Calculated properties

Mn2VGa (P4/mmm)
functional: r2SCAN
net magnetic moment μ: 1.00 μB per atom
experimental value: Mn2VGa (Fm-3m): saturation moment per atom = 0.45 μB (polycrystal, 5 K, SQUID VSM magnetisation)

Y6Fe2Sb (Immm)
functional: r2SCAN
net magnetic moment μ: 0.20 μB per atom